Calculated properties

| Crystal | Symmetry | Case | Theory | Remark | Result | experimental value |
|---|---|---|---|---|---|---|
| Ce1 O4 P1 | P6$_{2}$22, no. 180 | at T = 300 K | r²SCAN+U | - | lattice thermal conductivity κ$_{L}$ 4.1 W/(m K); lattice thermal conductivity κ$_{l}$ in the absence of isotopic disorder 4.1 W/(m K); lattice thermal conductivity κ$_{L}$ for 100 nm grains 3.0 W/(m K); thermal diffusivity due to phonons 2.3 mm²/s; volumetric heat capacity at constant volume 1.78 MJ/(m³ K); heat-capacity-weighted anharmonic phonon linewidth as a percentage of frequency 1.8 | Ce1 O4 P1 (monazite, P21/c): thermal conductivity = 3.08 W/(m K) (298 K) |
| Pt3 Rb2 S4 | Fmmm, no. 69 | at T = 300 K | r²SCAN+rVV10 | - | lattice thermal conductivity κ$_{L}$ 2.5 W/(m K); lattice thermal conductivity κ$_{l}$ in the absence of isotopic disorder 2.5 W/(m K); lattice thermal conductivity κ$_{L}$ for 100 nm grains 2.0 W/(m K); thermal diffusivity due to phonons 1.6 mm²/s; volumetric heat capacity at constant volume 1.57 MJ/(m³ K); heat-capacity-weighted anharmonic phonon linewidth as a percentage of frequency 1.5 | - |
| 2H-CuFeO$_{2}$ | - | at T = 300 K | r²SCAN+U | - | lattice contribution to the thermal conductivity parallel to a 16 W/(m K); κ$_{ph}$ ∥ b 16 W/(m K); lattice thermal conductivity along [001] 35 W/(m K) | CuFeO2 (R-3m): thermal conductivity = 8.6 W/(m K) (301 K), thermal conductivity = 6 W/(m K) (304 K) |
| O6 Ta1 Tl1 W1 | Ima2, no. 46 | at T = 300 K | r²SCAN | - | lattice thermal conductivity κ$_{L}$ 1.5 W/(m K); lattice thermal conductivity κ$_{l}$ in the absence of isotopic disorder 1.5 W/(m K); lattice thermal conductivity κ$_{L}$ for 100 nm grains 1.5 W/(m K); thermal diffusivity due to phonons 0.75 mm²/s; volumetric heat capacity at constant volume 2.04 MJ/(m³ K); heat-capacity-weighted anharmonic phonon linewidth as a percentage of frequency 7.6 | - |
| Ca3 Sr5 Te8 | R$\bar{3}$m, no. 166 | at T = 300 K | r²SCAN+rVV10 | - | lattice thermal conductivity κ$_{L}$ 5.8 W/(m K); lattice thermal conductivity κ$_{l}$ in the absence of isotopic disorder 5.9 W/(m K); lattice thermal conductivity κ$_{L}$ for 100 nm grains 3.9 W/(m K); thermal diffusivity due to phonons 5.0 mm²/s; volumetric heat capacity at constant volume 1.15 MJ/(m³ K); heat-capacity-weighted anharmonic phonon linewidth as a percentage of frequency 1.1 | - |
| Ba2 Cu2 Se5 Zr1 | C2/m, no. 12 | at T = 300 K | r²SCAN+rVV10 | - | lattice contribution to the thermal conductivity parallel to a 1.3 W/(m K); κ$_{ph}$ ∥ b 2.4 W/(m K); lattice thermal conductivity along [001] 1.1 W/(m K) | - |
| La4 Mn1 O13 Si3 | P6$_{3}$, no. 173 | at T = 600 K | r²SCAN+U | - | lattice thermal conductivity κ$_{L}$ 1.3 W/(m K); lattice thermal conductivity κ$_{l}$ in the absence of isotopic disorder 1.3 W/(m K); lattice thermal conductivity κ$_{L}$ for 100 nm grains 1.2 W/(m K); thermal diffusivity due to phonons 0.47 mm²/s; volumetric heat capacity at constant volume 2.80 MJ/(m³ K); heat-capacity-weighted anharmonic phonon linewidth as a percentage of frequency 6.0 | - |
| La2ScCrS6 | P21/c | at 600 K | r²SCAN | - | lattice thermal conductivity κ$_{L}$ 1.5 W/(m K); lattice thermal conductivity κ$_{l}$ in the absence of isotopic disorder 1.5 W/(m K); lattice thermal conductivity κ$_{L}$ for 100 nm grains 1.3 W/(m K); thermal diffusivity due to phonons 0.80 mm²/s; volumetric heat capacity at constant volume 1.87 MJ/(m³ K); heat-capacity-weighted anharmonic phonon linewidth as a percentage of frequency 4.1 | - |
| Cl9 Nb3 Rb2 | C2/m, no. 12 | at T = 600 K | r²SCAN+rVV10 | - | lattice thermal conductivity κ$_{L}$ 0.33 W/(m K); lattice thermal conductivity κ$_{l}$ in the absence of isotopic disorder 0.33 W/(m K); lattice thermal conductivity κ$_{L}$ for 100 nm grains 0.32 W/(m K); thermal diffusivity due to phonons 0.21 mm²/s; volumetric heat capacity at constant volume 1.56 MJ/(m³ K); heat-capacity-weighted anharmonic phonon linewidth as a percentage of frequency 7.6 | - |
| Ga1 N5 Sr6 | P6$_{3}$/mcm, no. 193 | at T = 600 K | r²SCAN | - | lattice contribution to the thermal conductivity parallel to a 1.6 W/(m K); κ$_{ph}$ ∥ b 1.6 W/(m K); lattice thermal conductivity along [001] 2.2 W/(m K) | - |
| Cr1 O5 Sb1 | C2/c, no. 15 | at T = 300 K | r²SCAN+U | - | lattice contribution to the thermal conductivity parallel to a 9.0 W/(m K); κ$_{ph}$ ∥ b 7.1 W/(m K); lattice thermal conductivity along [001] 12 W/(m K) | - |
| Cr3 Ni1 S6 | R$\bar{3}$, no. 148 | at T = 300 K | r²SCAN | metallic, and in good metals electrons carry most of the heat; the lattice part leaves out scattering by electrons, so may be too high | lattice thermal conductivity κ$_{L}$ 5.1 W/(m K); lattice thermal conductivity κ$_{l}$ in the absence of isotopic disorder 5.2 W/(m K); lattice thermal conductivity κ$_{L}$ for 100 nm grains 3.5 W/(m K); thermal diffusivity due to phonons 2.3 mm²/s; volumetric heat capacity at constant volume 2.20 MJ/(m³ K); heat-capacity-weighted anharmonic phonon linewidth as a percentage of frequency 1.6 | - |
| Ba1 Ge2 O7 Ti1 | C2, no. 5 | at T = 300 K | r²SCAN | - | lattice contribution to the thermal conductivity parallel to a 3.3 W/(m K); κ$_{ph}$ ∥ b 2.2 W/(m K); lattice thermal conductivity along [001] 3.9 W/(m K) | - |
| SrGa2O4 | P21/c | at 300 K | r²SCAN | - | lattice contribution to the thermal conductivity parallel to a 1.5 W/(m K); κ$_{ph}$ ∥ b 1.6 W/(m K); lattice thermal conductivity along [001] 1.5 W/(m K) | - |
| Ba1 Sr3 Te4 | Pm$\bar{3}$m, no. 221 | at T = 600 K | r²SCAN+rVV10 | - | lattice thermal conductivity κ$_{L}$ 3.3 W/(m K); lattice thermal conductivity κ$_{l}$ in the absence of isotopic disorder 3.4 W/(m K); lattice thermal conductivity κ$_{L}$ for 100 nm grains 2.4 W/(m K); thermal diffusivity due to phonons 3.1 mm²/s; volumetric heat capacity at constant volume 1.07 MJ/(m³ K); heat-capacity-weighted anharmonic phonon linewidth as a percentage of frequency 2.9 | - |
| As1 Ba2 F2 Sb1 Zn2 | P4mm, no. 99 | at T = 300 K | r²SCAN | These force constants put the top of the spectrum at 286 cm⁻¹, where frozen waves give 309, so the fit is doubtful | lattice contribution to the thermal conductivity parallel to a 3.4 W/(m K); κ$_{ph}$ ∥ b 3.4 W/(m K); lattice thermal conductivity along [001] 2.2 W/(m K) | - |
| Ba3 La1 S6 Y1 | R$\bar{3}$c, no. 167 | at T = 300 K | r²SCAN+rVV10 | - | lattice thermal conductivity κ$_{L}$ 1.7 W/(m K); lattice thermal conductivity κ$_{l}$ in the absence of isotopic disorder 1.7 W/(m K); lattice thermal conductivity κ$_{L}$ for 100 nm grains 1.3 W/(m K); thermal diffusivity due to phonons 1.2 mm²/s; volumetric heat capacity at constant volume 1.38 MJ/(m³ K); heat-capacity-weighted anharmonic phonon linewidth as a percentage of frequency 2.2 | - |
| Ca2 O7 Ta2 | C2/m, no. 12 | at T = 600 K | r²SCAN | - | lattice thermal conductivity κ$_{L}$ 2.6 W/(m K); lattice thermal conductivity κ$_{l}$ in the absence of isotopic disorder 2.6 W/(m K); lattice thermal conductivity κ$_{L}$ for 100 nm grains 2.1 W/(m K); thermal diffusivity due to phonons 1.1 mm²/s; volumetric heat capacity at constant volume 2.38 MJ/(m³ K); heat-capacity-weighted anharmonic phonon linewidth as a percentage of frequency 5.8 | - |
| Cu1 S3 Sr1 Y1 | Pnma, no. 62 | at T = 600 K | r²SCAN | - | lattice contribution to the thermal conductivity parallel to a 0.95 W/(m K); κ$_{ph}$ ∥ b 1.9 W/(m K); lattice thermal conductivity along [001] 0.89 W/(m K) | - |
| Be1 Sb2 Si1 | I$\bar{4}$2d, no. 122 | at T = 600 K | r²SCAN+rVV10 | - | lattice contribution to the thermal conductivity parallel to a 33 W/(m K); κ$_{ph}$ ∥ b 33 W/(m K); lattice thermal conductivity along [001] 31 W/(m K) | - |
| Ba2 Ca1 O6 W1 | C2/m, no. 12 | at T = 300 K | r²SCAN | - | lattice thermal conductivity κ$_{L}$ 1.3 W/(m K); lattice thermal conductivity κ$_{l}$ in the absence of isotopic disorder 1.3 W/(m K); lattice thermal conductivity κ$_{L}$ for 100 nm grains 1.3 W/(m K); thermal diffusivity due to phonons 0.57 mm²/s; volumetric heat capacity at constant volume 2.28 MJ/(m³ K); heat-capacity-weighted anharmonic phonon linewidth as a percentage of frequency 5.8 | - |
| SrNb2O6 | C2/m | at 600 K | r²SCAN | - | lattice thermal conductivity κ$_{L}$ 3.2 W/(m K); lattice thermal conductivity κ$_{l}$ in the absence of isotopic disorder 3.3 W/(m K); lattice thermal conductivity κ$_{L}$ for 100 nm grains 2.7 W/(m K); thermal diffusivity due to phonons 1.3 mm²/s; volumetric heat capacity at constant volume 2.59 MJ/(m³ K); heat-capacity-weighted anharmonic phonon linewidth as a percentage of frequency 5.0 | - |
| Ca3PCl3 | Pm-3m | at 600 K | r²SCAN+rVV10 | - | lattice thermal conductivity κ$_{L}$ 2.0 W/(m K); lattice thermal conductivity κ$_{l}$ in the absence of isotopic disorder 2.0 W/(m K); lattice thermal conductivity κ$_{L}$ for 100 nm grains 1.6 W/(m K); thermal diffusivity due to phonons 1.3 mm²/s; volumetric heat capacity at constant volume 1.58 MJ/(m³ K); heat-capacity-weighted anharmonic phonon linewidth as a percentage of frequency 6.9 | - |
| ilmenite MgTiO$_{3}$ | - | at T = 600 K | r²SCAN | - | lattice contribution to the thermal conductivity parallel to a 6.1 W/(m K); κ$_{ph}$ ∥ b 6.1 W/(m K); lattice thermal conductivity along [001] 5.5 W/(m K) | - |